Simulation summary

GaTi4S8 (F-43m) | r²SCAN | shear modulus μ: 38 GPa | Young's modulus E: 97 GPa
ZnAlSbTe (Pmn2$_{1}$), temperature: 300, mass of: Al, mass: 200.6 | Boltzmann equation in r2SCAN+rVV10, with Al's mass set to 200.6 | wave-like tunneling fraction of the lattice thermal conductivity at room temperature from the Boltzmann transport equation in r2SCAN with the mass of one element altered: 0.52 % | four-phonon contribution to the total scattering rate of heat-carrying phonons at room temperature with one element's mass modified (BTE, r2SCAN): 11.1 % | mean free path Λ$_{50}$ at which the normalized cumulative κ$_{lat}$ reaches 0.5 (r²SCAN BTE, one element's mass modified, T = 300 K): 210.7 nm | lattice thermal conductivity along the a axis at room temperature from the Boltzmann transport equation in r2SCAN with the atomic mass of one element changed: 12.07 W/m·K | κ$_{L}$ along b at room temperature (r2SCAN, phonon BTE, modified mass for one element): 9.85 W/m·K | lattice thermal conductivity along the c axis at room temperature (BTE, r2SCAN, one element's mass modified): 9.91 W/m·K
Ni$_{5}$(SO$_{3}$)$_{4}$Br$_{2}$ (P$\bar{1}$) | r2SCAN+U | theoretical lowest direct bandgap: 2.98 eV
VSCl (C2/m) | r2SCAN+rVV10 | mass density: 3.28 g cm⁻³ | formation energy with respect to competing phases: 0 meV/atom | atomisation energy per atom: 4.56 eV/atom
Pr$_{2}$InN (Cmcm) | r²SCAN | cell volume per atom: 24 Å3/atom
rutile germanium(IV) oxide | r²SCAN | cell volume per atom: 9 Å3/atom [experiment: volume 9.26 Å³/atom (diffraction)]
SrCaSn (Pnma) | r²SCAN | formation energy: -0.8 eV/atom
Th$_{4}$OsBi$_{3}$ (P2/c), (121) facet | r2SCAN+rVV10 | WF: 3.8 eV
KAgO (I4/mmm), (110) facet | r²SCAN | surface energy σ: 0.3 J m⁻²
HoFe2Ge2 (I4/mmm), compare: elements | DFT-LDA (remark: 4f levels left out) | LDA equilibrium volume: 14.86 Å3/atom | LDA-calculated formation enthalpy ΔH$_{f}$ at 0 K: -0.529 eV/atom
Sr$_{2}$GeO$_{4}$ (strontium orthogermanate) (I4/mmm) | HSE06, of the electrons alone, at long wavelengths | Δn: 0.005 | RI: 1.894
U$_{2}$RuGa$_{8}$ (P4/mmm) | r²SCAN | second-largest principal plasma energy ħω_p as a fraction of the largest: 1 | solar absorptance α$_{s}$ (flat surface): 42 % | daylight transmittance at a film thickness of 200 nm: 0.00 % | plasmonic figure of merit −ε′/ε″ at 555 nm: 0.00 | reflectivity at 555 nm: 55 % | polarization-dependent reflectance difference (555 nm): 2 points
CdAs$_{2}$ (cadmium diarsenide) (I4$_{1}$22) | r2SCAN+D4 | shear modulus μ: 22 GPa | Young's modulus E: 57 GPa
BeZnSn$_{2}$As$_{4}$ (I$\bar{4}$2m), (112) facet | r2SCAN+rVV10 (remark: may be polar) | surface energy σ: 1.0 J m⁻²
Hg$_{3}$V$_{2}$O$_{8}$ (Cmce) | HSE | cell volume per atom: 16 Å3/atom
As (arsenic) (Pm$\bar{3}$m) | r2SCAN+rVV10 | mass density: 6.35 g cm⁻³ | formation energy with respect to competing phases: 129 meV/atom | atomisation energy per atom: 2.93 eV/atom | density of states at the Fermi energy: 0.39 per eV per atom [experiment: As (R-3m): cohesive energy 3 eV per atom (sublimation energy); As (grey, trigonal, R-3m): density 5.73 g/cm³ (298 K)]